compound & space group & system & experimental value & functional & remark & result \\
\hline
As$_{2}$Sb$_{2}$Se$_{3}$Te$_{3}$ & - & sheet & - & PBEsol & doubtful & ionization energy 5.1 eV \\
rhombohedral In$_{3}$O$_{6}$Sc & R3, No. 146 & +2% uniaxial strain along [11-20] & - & LDA & doubtful & hole mass (harmonic mean over directions) 1.843 m_e \\
Ru2NiCu3 & P-3m1 & - & - & MACE-MPA-0 (machine-learned potential) & - & bulk modulus 188 GPa \\
hexagonal MnTe & P6$_{3}$/mmc, No. 194 & at 3 GPa & MnTe (P63/mmc) at ambient pressure: volume 25.25 Å³/atom (diffraction) & PET-OMat-S (machine-learned potential) & - & volume 22 Å³/atom \\
tetragonal O$_{4}$TaW & I4$_{1}$md, No. 109 & - & - & PET-OMat-S (machine-learned potential) & doubtful: it relaxed to a cell whose proportions differ from the given one's by over 8%; without LO-TO splitting & top optical phonon 785 cm-1 \\
rhombohedral NiPd & R$\bar{3}$m, No. 166 & +2% biaxial strain in the (0001) plane & - & WC & - & volume 13 Å³/atom \\
CrMoO$_{6}$ & - & sheet, +1% biaxial strain in its plane & - & r2SCAN & doubtful & calculated smallest direct gap 1.573 eV \\
orthorhombic Ca$_{2}$O$_{5}$V$_{2}$ & Pbam, No. 55 & - & - & PBE & not the ground state & density of states within about 0.4 eV of the Fermi level 0.520 states/eV per atom; spin polarisation near the Fermi level 58.59 %; largest spin moment on one atom 1.538 μB \\
CaBe2Ge2-type As$_{2}$Pt$_{2}$Sr & - & - & band gap 0 eV (CaBe2Ge2 type, a metal, no gap) & optB88-vdW & - & calculated band gap 0.0 eV \\
rhombohedral ordered Cs$_{0.5}$K$_{0.5}$Cl & R$\bar{3}$m, No. 166 & - & - & HSE06@PBE & - & calculated band gap 6.3 eV \\
B2 AlRh & - & - & - & PBE & - & bulk modulus 197 GPa \\
trigonal MoSSe$_{3}$V & P3m1, No. 156 & on the lattice of WMoSe3S & - & r²SCAN+rVV10 & - & net moment 0.2 μB/atom \\
černýite (CdCu$_{2}$S$_{4}$Sn) & - & +2.4% biaxial strain in the (001) plane & - & PBE+D3 & - & volume 22 Å³/atom \\
monoclinic As$_{4}$KRbRe$_{4}$ & C2/m, No. 12 & +0.5% biaxial strain in the (010) plane & - & LDA & - & longest distance from Re to its first shell of neighbours 2.826 Å \\
cubic AgPt$_{3}$ & Pm$\bar{3}$m, No. 221 & on the lattice of AgAl3 & - & PBE & doubtful & mean Fermi velocity 3.503 10⁵ m/s \\
cuprite Cu$_{2}$O & - & - & highest zone-centre phonon 605 cm⁻¹ (cuprite, single crystal, infrared reflectance with Kramers-Kronig transformation) & PBE & without LO-TO splitting & top optical phonon 615 cm-1 \\
Re$_{2}$S$_{3}$Se$_{3}$W & - & sheet, -1% biaxial strain in its plane & - & HSE06@PBE & doubtful & electron affinity 4.0 eV \\
hexagonal S$_{4}$WZr & P$\bar{6}$m2, No. 187 & -2% biaxial strain in the (0001) plane & - & PBE+D3(BJ) & doubtful: the average over energy may be far from the value at the Fermi level itself, and can even change the other way & density of states within about 0.2 eV of the Fermi level 0.168 states/eV per atom \\
Sr2TiMnO6 & P4/mmm & - & - & PET-OMat-S (machine-learned potential) & not the ground state & bulk modulus 146 GPa \\
tetragonal InLi$_{3}$ & I4/mmm, No. 139 & at 6 GPa & - & PBEsol & - & volume 15 Å³/atom \\
bcc Fe & - & - & shear modulus 82 GPa (α, 293 K), Young's modulus 211.4 GPa (bcc), C11 231.4 GPa (bcc, single crystal, 298 K) & PBEsol & - & density of states within about 0.2 eV of the Fermi level 0.948 states/eV per atom; mean Fermi velocity 4.158 10⁵ m/s; spin polarisation near the Fermi level 44.70 %; shear modulus (Hill average) 103.1 GPa; Young's modulus (Hill average) 268.1 GPa; elastic constant C11 326.5 GPa \\
Fe2Si & P63/mmc & - & - & LDA & - & calculated band gap 0.0 eV \\
monoclinic ordered Zr$_{0.5}$Ti$_{0.5}$O$_{2}$ & P2$_{1}$, No. 4 & -3% uniaxial strain along [010] & unstrained Zr0.5Ti0.5O2 (orthorhombic, Pbcn): density 5.06 g/cm³ & LDA & - & lattice constant a 4.980 Å; lattice constant b 4.879 Å; lattice constant c 5.144 Å; density 5.474 g/cm³; mean distance to the nearest neighbour 1.961 Å; shortest distance from Zr to its first shell of neighbours 2.018 Å \\
monoclinic AlAsCr$_{2}$ & P2$_{1}$, No. 4 & - & - & PBE & - & calculated band gap 0.0 eV \\
ZrW2TiSi4 & Pm & - & - & MACE-MPA-0 (machine-learned potential) & doubtful: it relaxed to a cell whose proportions differ from the given one's by over 8% & volume 15 Å³/atom \\
tetragonal As$_{2}$Ni$_{2}$Sr & I4/mmm, No. 139 & - & - & LDA & - & density of states within about 0.2 eV of the Fermi level 0.646 states/eV per atom \\
orthorhombic Al$_{2}$HfO$_{6}$Sr & Imm2, No. 44 & - & - & MACE-MPA-0 (machine-learned potential) & - & lowest optical phonon at the zone centre (negative if imaginary) -173.5 cm⁻¹ \\
orthorhombic N$_{3}$Nb$_{2}$Zr & Immm, No. 71 & -2.4% biaxial strain in the (100) plane & - & PET-OMat-S (machine-learned potential) & - & volume 11 Å³/atom \\
Ba2NiMoS6 & Fm-3m & - & - & PBEsol & - & energy of formation -1.0 eV/atom \\
trigonal AlAsBN & P3m1, No. 156 & - & - & rVV10 & - & energy of formation 0.0 eV/atom \\
rhombohedral AlBiSe$_{2}$Te & R3m, No. 160 & - & - & PBE+D3(BJ) & - & volume 26 Å³/atom \\
WC-type MoN & P$\bar{6}$m2, No. 187 & +2% uniaxial strain along [1-100] & - & LDA & - & density of states within about 0.2 eV of the Fermi level 0.531 states/eV per atom; mean Fermi velocity 6.337 10⁵ m/s; energy relative to the unstrained cell 6.836 meV/atom; uniaxial stress, positive in tension 10.92 GPa \\